rigid-ion Morse (force field) gives rutile SnO2 [P42/mnm] (-1.2% biaxial strain in the (110) plane) a volume of 11.7 Å^3/atom. When unstrained SnO2 (P42/mnm) is measured, the volume is 11.91 Å³/atom (diffraction). GFN1-xTB (tight binding) predicts that MoWSSe3 [P3m1] has a volume of 18.8 Å^3/atom.